Calculations on the (001) surface of NaCdSbS3 (C2/c) (16.5 Å film) with SOGGA yield a specific surface energy of 0.16 J/m2.
Calculations on a P-on-Te substitution (P(Te)) (site 2 of 7) in Sn3Ge5SeTe7 (P1) (1 out of 14) with DFT-HSE06 (remark: doubtful: it includes the strain energy of another functional's geometry) yield a ΔE_sub of 0.75 eV.
Calculations on Hf5N4 (I4/m) with DFT (LDA) yield a calculated electronic band gap of 0.00 eV.
Calculations on the neutral Mg self-interstitial (Mg(i)) in Bi4Ag3MgSr2 (P-4m2) (30 atoms/cell) with TASK yield a density of states N(E) averaged over approximately EF ± 0.4 eV of 0.237 states/eV per atom.
Calculations on an Ir-on-Mn substitution (Ir(Mn)) in L21 Co2MnGe (1 out of 8) with PBEsol+DMFT yield a maximum long-time d-shell magnetic moment in the paramagnetic phase of 3.459 Bohr magnetons and a largest instantaneous d-shell moment m_inst of 3.630 Bohr magnetons.
With DFT-r2SCAN, we obtain for a Ti-on-Sr substitution (Ti(Sr)) in orthorhombic strontium hafnium oxide (Pnma) (1 out of 8) a calculated largest energy gap near the Fermi level of 3.141 eV and a calculated electronic gap between occupied and empty levels of 1.121 eV. Measurements on SrHfO3 (Pnma) find a band gap of 6.1 eV (film, spectroscopic ellipsometry).
With DFT-PBEsol, we obtain for the (010) AgMo6 surface (Fmmm) (film thickness 8.8 Å) an E_vac − EF of 4.64 eV.
Calculations on AlTaF5 (C2/m) with DFT-PBEsol (remark: doubtful: it relaxed to a cell whose proportions differ from the given one's by over 8%) yield a volume of 12.1 Å3/atom.